Compound & Space group & System & lab value & Method & Remark & Result \\
\hline
ordered AuGaS0.5Se1.5 & P3m1 & keeping the In2Ga2SSe3 lattice & - & PBE+D3(BJ) & - & DOS within ~0.2 eV of EF 0.553 states/eV per atom \\
Ga2La & P6/mmm & - & - & r²SCAN & - & DOS within ~0.2 eV of EF 0.453 states/eV per atom; average Fermi velocity 5.265 10⁵ m/s \\
IrCu3N & Pm-3m & - & - & revPBE & - & DOS within ~0.2 eV of EF 0.809 states/eV per atom \\
Pt & Fm-3m & - & - & SCAN & - & DOS within ~0.2 eV of EF 1.616 states/eV per atom; average Fermi velocity 4.514 10⁵ m/s \\
Cu4Ni3 & C2/m & uniaxially strained by +1.5% along [010] & - & GGA-PBE & doubtful & DOS within ~0.2 eV of EF 0.829 states/eV per atom; near-EF spin polarization -23.10 % \\
Mo2CoNi2 & I4mm & on the lattice of Fe2CoNi2 & - & GGA-PBEsol & - & DOS within ~0.2 eV of EF 0.962 states/eV per atom; near-EF spin polarization -46.37 %; largest on-site spin moment 1.012 μ_B \\
NSc & Fm-3m & +2% axial strain along [111] at fixed cross-section & - & GGA-PBEsol & - & DOS within ~0.2 eV of EF 0.029 states/eV per atom; ΔE vs. the undeformed cell 5.703 meV atom⁻¹; uniaxial stress (+ tensile, − compressive) 8.588 GPa \\
NiPtSi2 & Pmn21 & (001) plane strained biaxially by -1.6% & - & GGA-PBE & - & DOS within ~0.2 eV of EF 0.293 states/eV per atom \\
Al3CoCuRu & Amm2 & - & - & AM05 & - & DOS within ~0.2 eV of EF 0.476 states/eV per atom; near-EF spin polarization -8.15 %; largest on-site spin moment 0.303 μ_B \\
AlAuPtRu & Pmmm & pressurized to 9 GPa & - & GGA-PBE & - & DOS within ~0.2 eV of EF 0.829 states/eV per atom; average Fermi velocity 3.896 10⁵ m/s \\
CoTi & Pm-3m & - & shear modulus = 54 GPa, Young's modulus = 143 GPa, C11 = 203 GPa (rectangular parallelepiped resonance) & r²SCAN & not the ground state & DOS within ~0.2 eV of EF 0.607 states/eV per atom; average Fermi velocity 4.171 10⁵ m/s; near-EF spin polarization 64.61 %; VRH shear modulus G 87.72 GPa; Hill Young's modulus EH 222.6 GPa; C11 273.9 GPa \\
PtSe4V & C2/m & (100) plane strained biaxially by +2.4% & - & vdW-DF-cx & - & DOS within ~0.2 eV of EF 0.451 states/eV per atom; near-EF spin polarization 66.61 %; largest on-site spin moment 1.487 μ_B \\
NiPdPtRu & Pmmm & - & - & r²SCAN & - & DOS within ~0.2 eV of EF 1.397 states/eV per atom \\
TiTaCo2 & P4/mmm & - & - & GGA-PBE & - & DOS within ~0.2 eV of EF 0.869 states/eV per atom; average Fermi velocity 2.670 10⁵ m/s; VRH shear modulus G 71.79 GPa; Hill Young's modulus EH 192.8 GPa; C11 312.6 GPa; C12 146.2 GPa \\
ordered Ta0.5Nb0.5C & P-6m2 & (0001) plane strained biaxially by +0.8% & - & GGA-PBE & - & DOS within ~0.2 eV of EF 0.419 states/eV per atom; average Fermi velocity 6.395 10⁵ m/s \\
NbO4Ti & I-4m2 & (001) plane strained biaxially by +1.6% & - & GGA-PBEsol & - & DOS within ~0.2 eV of EF 0.596 states/eV per atom; near-EF spin polarization 59.80 %; largest on-site spin moment 0.327 μ_B \\
AuAg2Sb3 & Fmm2 & - & - & LAK & - & DOS within ~0.2 eV of EF 0.380 states/eV per atom \\
Mn2PtPd2Ni3 & Pmm2 & - & - & GGA-PBEsol & - & DOS within ~0.2 eV of EF 0.973 states/eV per atom; near-EF spin polarization 5.62 %; largest on-site spin moment 3.546 μ_B \\
FTi & Fm-3m & pressurized to 10 GPa & - & vdW-DF-cx & - & DOS within ~0.2 eV of EF 1.005 states/eV per atom; average Fermi velocity 4.369 10⁵ m/s \\
AlB2-type TiB2 & P6/mmm & at 16 GPa & - & r²SCAN & - & DOS within ~0.2 eV of EF 0.118 states/eV per atom \\
CGe4Si5 & R3m & - & - & MS2 & - & DOS within ~0.2 eV of EF 0.039 states/eV per atom \\
BaInScSi2 & Cmmm & (001) plane strained biaxially by +2.4% & - & DFT-LDA & - & DOS within ~0.2 eV of EF 0.499 states/eV per atom \\
AlSb & R-3m & - & - & r²SCAN & - & DOS within ~0.2 eV of EF 0.505 states/eV per atom; average Fermi velocity 14.01 10⁵ m/s \\
ZrTi2PtSi4 & Pm & +1.5% uniaxial strain along [010] & - & GGA-PBE & - & DOS within ~0.2 eV of EF 0.449 states/eV per atom; ΔE vs. the undeformed cell 1.116 meV atom⁻¹; uniaxial stress (+ tensile, − compressive) 1.682 GPa \\
CuFe2Ni5 & Pmmm & (001) plane strained biaxially by +1% & - & RPBE & - & DOS within ~0.2 eV of EF 0.735 states/eV per atom; near-EF spin polarization -52.75 %; largest on-site spin moment 2.956 μ_B \\
Ni3Pt5 & Cmm2 & - & - & WC & - & DOS within ~0.2 eV of EF 1.614 states/eV per atom; near-EF spin polarization -48.81 %; largest on-site spin moment 0.886 μ_B \\
tetragonal Ni3Ta & - & - & - & GGA-PBEsol & - & DOS within ~0.2 eV of EF 0.370 states/eV per atom; average Fermi velocity 4.415 10⁵ m/s; directionally averaged bare plasma frequency 4.296 eV; Drude ħω_p (ab-plane component) 4.529 eV; unscreened plasma frequency along c 3.789 eV; directionally averaged resistivity–mean free path product 13.21 10⁻¹⁶ Ω m² \\
Sr2CoWS6 & Fm-3m & - & - & rVV10 & - & DOS within ~0.2 eV of EF 0.410 states/eV per atom; near-EF spin polarization 4.34 %; largest on-site spin moment 1.082 μ_B \\
H2Ta & Fm-3m & - & - & GGA-PBEsol & - & DOS within ~0.2 eV of EF 0.359 states/eV per atom; average Fermi velocity 5.468 10⁵ m/s \\
Ba2NbSnO6 & P4/mmm & at 15 GPa & - & r²SCAN & - & DOS within ~0.2 eV of EF 0.332 states/eV per atom \\
CoGeMn & P63/mmc & - & ordered moment = 2.4 μB (hexagonal Ni2In-type, for Mn, NMR) & GGA-PBEsol & - & DOS within ~0.2 eV of EF 0.800 states/eV per atom; near-EF spin polarization -12.42 %; largest on-site spin moment 2.392 μ_B \\
HgIn & R-3m & (0001) plane strained biaxially by +2.4% & - & r²SCAN & - & DOS within ~0.2 eV of EF 0.440 states/eV per atom; average Fermi velocity 12.79 10⁵ m/s \\